DFT results

We ran hybrid DFT (HSE06) on a neutral Pt vacancy (next to 7 Cu, 2 Ge and 3 Pt) in Pt$_4$Cu$_5$Ge (space group No. 2) (pure-element reservoirs, 30-atom supercell) (remark: doubtful: it includes the strain energy of another functional's geometry) and found that its energy of formation is 1.50 eV.
Experiment gives FeWO4 (P2/c) an ordered moment of 4.75 μB (for Fe, at 30 K, by neutron diffraction, on a powder). When ferberite (ferrous tungstate) is calculated with r2SCAN+rVV10, the near-Fermi-level density of states (DOS, window half-width ≈ 0.4 eV) is 0.234 states/eV per atom, the spin polarization ratio near the Fermi energy is -95.38 % and the largest local spin magnetic moment μ$_{spin}$ is 3.549 μB.